Crystal & Symmetry & Case & Functional & Remark & Result & measured \\
\hline
PbTl$_4$Te$_3$ & I4/mcm & - & HSE06 & - & theoretical lowest direct bandgap 0.43 eV & band gap = 0.19 eV (tetragonal, single crystal, ellipsometry / UV-vis diffuse reflectance) \\
cuprostibite (Cu$_2$Sb) & - & - & vdW-DF3-opt2 & - & cell length a 4.003 Å; c 6.126 Å & a = 4, c = 6.103 Å (C38 type, tetragonal, X-ray diffraction) \\
NiLa$_3$ & Pnma & - & vdW-DF3-opt2 & - & mean atomic volume 28.9 Å³/atom & - \\
SnP$_2$S$_6$ & R3 & - & r²SCAN0 & - & theoretical band gap E$_g$ 3.17 eV & band gap = 2.3 eV (layered rhombohedral R3, single crystal, UV-Vis-NIR transmission) \\
SrBi2Nb2O9 & Cmc21 & - & BEEF-vdW & without LO-TO splitting & top zone-centre optical mode 836 1/cm & - \\
MAX-phase AlCr$_2$C & - & - & RPBE & - & cell length a 2.869 Å; c 12.818 Å & a = 2.858, c = 12.818 Å (polycrystal) \\
CoLaGe$_3$ & I4mm & - & LAK & - & m$_{spin}$(Co) 0.00 μB & - \\
Pb$_2$V$_2$O$_{11}$Se$_2$ & P-1 & r2SCAN-optimized structure & LC-ωPBE & - & theoretical lowest direct bandgap 8.94 eV & - \\
zinc-blende HgSe & - & - & revPBE & - & zone-center transverse-optic mode frequency ω$_{TO}$ 101 1/cm & zone-centre TO phonon = 121 cm⁻¹ (cubic) \\
skutterudite EuRu₄Sb₁₂ & - & - & PBEsol & - & cell length a 9.270 Å & a = 9.282 Å (filled skutterudite) \\
3R-ZrCl$_2$ & - & - & RPBE & it relaxed far from the starting structure & mean atomic volume 27.6 Å³/atom & volume = 21.33 Å³/atom (diffraction) \\
K2NiF4-type ZrBa$_2$S$_4$ & - & - & optB86b-vdW & - & theoretical band gap E$_g$ 0.58 eV & - \\